Computed values

According to r²SCAN+rVV10, the (110) face of monoclinic Cd<sub>2</sub>InBi<sub>5</sub> (No. 8) (remark: perhaps lowered by a distortion) has a surface energy of 0.43 J/m2.
At the r²SCAN+rVV10 level, Bi₂₃AuTe₂₄Se₂₄ (Cm) shows a net moment of 0.00 μB/atom.
According to r²SCAN+rVV10, orthorhombic Ag<sub>2</sub>SnTe<sub>2</sub>S (No. 36) has a bulk modulus of 46 GPa.
According to r²SCAN+U, ludwigite-type Ni<sub>2</sub>FeO<sub>2</sub>(BO<sub>3</sub>) has a volume of 9.4 Å³/atom. Experiment gives it a volume of 9.38 Å³/atom (diffraction).
According to r2SCAN, tetragonal TaNb<sub>4</sub>Ni<sub>4</sub>P<sub>4</sub> (No. 87) (remark: −2.46 eV and −0.52 eV on other faces) has an adsorption energy of O by r2SCAN of -2.43 eV.
At the HSE06 level, BaCu2O2 (I41/amd) shows an energy of formation of -1.42 eV/atom.
According to r2SCAN, Ni7Rh3 (C2/m) has a largest atomic moment of 0.97 μB, a magnetisation of 0.87 T, a size of the spin polarisation at Fermi level of 65 % and a lead of parallel spins over the best other order of 84 meV per magnetic atom.
According to r2SCAN, the neutral v<sub>O</sub> defect in ferroelectric perovskite CdTiO<sub>3</sub> (No. 33) has a change of the net moment by a vacancy of 0.00 μB.
According to the study of doping limits (r²SCAN+rVV10, against HSE06's band edges), tetragonal Ga<sub>4</sub>GeSb<sub>2</sub>Te (No. 121) has a n-type doping limit below the conduction-band bottom of 0.57 eV, a p-type doping limit above the valence-band top of -0.05 eV and a lower doping limit of -0.05 eV.
At the r²SCAN+U level, the (11-20) surface of 4H-BaMnO3 (P63/mmc) shows a surface energy of 1.18 J/m2.
According to r2SCAN, Dy4SeS3 (P63/mmc) (remark: 4f moments left out) has a net moment of 0.00 μB/atom.
At the r2SCAN level, TiS (P-6m2) shows a density of 4.47 g/cm³, an energy above competing phases of -124 meV/atom, a cohesive energy of 5.47 eV/atom and a states at Fermi level of 0.15 per eV per atom. As measured, TiS (hexagonal, P63/mmc) has a density of 4.46 g/cm³ (theoretical density).
At the r2SCAN level, the (111) face of Cr<sub>2</sub>AlB<sub>2</sub> MAB phase shows a surface energy of 2.40 J/m2.
At the r2SCAN level, orthorhombic Mg<sub>2</sub>Au (No. 62) shows a bulk modulus of 63 GPa.
According to r2SCAN, monoclinic La<sub>2</sub>Y<sub>3</sub>Pt<sub>4</sub> (No. 14) has an energy of formation of -1.22 eV/atom.
At the r2SCAN level, the (001) face of tetragonal BaAg<sub>2</sub>GeS<sub>4</sub> (No. 121) (remark: on (001), next to Ag and S) shows a barrier to splitting adsorbed H2 in r2SCAN of 1.35 eV, a barrier to splitting gaseous H2 in r2SCAN of 1.258 eV, an energy of H2's fragments side by side in r2SCAN of 1.23 eV and a transition-state energy for splitting H2 in r2SCAN of 1.26 eV.
According to r²SCAN+rVV10, trigonal Mg<sub>3</sub>SeS<sub>2</sub> (No. 164) has a volume of 18.3 Å³/atom.
According to RPBE, the (111) face of tetragonal CeNiB<sub>4</sub> (No. 139) has an adsorption energy of H by RPBE of -0.53 eV.
At the the study of doping limits (r²SCAN, against HSE06's band edges) level, monoclinic Ba<sub>2</sub>NbN<sub>3</sub> (No. 15) shows a n-type doping limit below the conduction-band bottom of -0.46 eV and a p-type doping limit above the valence-band top of 0.79 eV.
At the r2SCAN level, the (10-14) face of hexagonal ScNi<sub>3</sub>Ga<sub>2</sub> (No. 194) (remark: on (10−14), next to Ni and Sc) shows an energy of NH3's fragments side by side in r2SCAN of -1.91 eV.
According to RPBE, the (0001) surface of Hf2CSe (P63/mmc) has an adsorption energy of H by RPBE of -1.15 eV.
At the G0W0 with spin-orbit coupling level, n = 3 Ruddlesden–Popper Sr<sub>4</sub>Ti<sub>3</sub>O<sub>10</sub> shows a calculated band gap of 3.71 eV. When Sr4Ti3O10 (I4/mmm) is measured, the band gap is 3.39 eV (film, 49.3 nm, in the basal plane, ellipsometry and reflectivity).
At the r2SCAN level, the neutral v<sub>N</sub> defect in hexagonal HfMoN<sub>2</sub> (No. 194) (μ_N at the N-rich limit) shows a defect formation energy of 2.90 eV.
At the r2SCAN level, rhombohedral Sr<sub>9</sub>Ca<sub>17</sub>BeO<sub>27</sub> (No. 160) shows a shear modulus of 66 GPa and a Young's modulus of 162 GPa.